DFT results

compound & symmetry & case & functional & remark & result & lab value \\
\hline
rhombohedral CdCl₂ & #166 & - & BEEF-vdW & - & cell parameter a 3.937 Å; lattice constant c 18.437 Å & a = 3.846 Å (CdCl2 type) \\
c-Zr₃N₄ & - & at the r²SCAN equilibrium geometry & G0W0 from PBE & - & calculated minimum vertical gap between the valence and conduction bands 1.46 eV & band gap 1.6 eV (cubic (c-Zr3N4)) \\
sulvanite Cu3NbS4 & P-43m & - & r²SCANh & - & calculated band gap Eg 2.5 eV & - \\
chalcopyrite AgAlSe₂ & - & - & r²SCAN+D4 & - & cell parameter a 5.981 Å; lattice constant c 10.875 Å & a = 5.974 Å (powder X-ray diffraction) \\
D03 Fe₃Ga & - & - & vdW-DF2 & - & volume per atom 13 Å3/atom & Fe3Ga (Pm-3m): volume 12.67 Å³/atom (diffraction) \\
tetragonal Zr₂Co & #140 & - & vdW-DF-cx & - & local spin moment on Zr 0.00 Bohr magnetons; local spin moment on Co 0.00 Bohr magnetons & - \\
green phase BaY₂CuO₅ & - & - & PBE+D3 & - & local spin moment on Cu 0.55 Bohr magnetons & ordered moment 0.55 μB (orthorhombic Pnma, for Cu, neutron diffraction) \\
tetragonal CoGa₃ & #136 & - & revTPSS & - & volume per atom 15 Å3/atom & volume 15.64 Å³/atom (diffraction) \\
chalcopyrite ZnGeP₂ & - & - & PBE+D3 & - & ε(0) 14 & static permittivity 11.48 (chalcopyrite) \\
karrooite (MgTi2O5) & Cmcm & - & HSE06 hybrid DFT & - & formation enthalpy -3.2 eV per atom & formation enthalpy -2508.1 kJ/mol (298 K) \\
hexagonal YCo₃B₂ & #191 & - & r2SCAN meta-GGA & in its own antiferromagnetic order & net magnetic moment μ 0.0 Bohr magnetons per atom & - \\
NaCl-type RbBr & - & - & r2SCAN meta-GGA & without LO-TO splitting & highest phonon wavenumber at q = 0 (without LO–TO splitting) 88 1/cm & RbBr (Fm-3m): highest zone-centre phonon 88 cm⁻¹ (film, far-infrared transmission) \\
monoclinic BeAl₆O₁₀ & #14 & - & PBE+D3 & - & formation enthalpy -3.0 eV per atom & BeAl6O10 (phase not stated): formation enthalpy -5619.1 kJ/mol, or -3.4258 eV/atom (298 K) \\
monoclinic Eu₂O₂(SO₄) & #15 & - & HSEsol & - & local spin moment on Eu 5.88 Bohr magnetons; local spin moment on O 0.05 Bohr magnetons & - \\
pyrophanite (MnTiO₃) & #148 & - & r2SCAN meta-GGA & - & local spin moment on Mn 4.06 Bohr magnetons & ordered moment 4.55 μB (I, for Mn, neutron diffraction) \\
hexagonal YAuGe & #186 & - & revPBE+D3 & - & formation enthalpy -0.9 eV per atom & - \\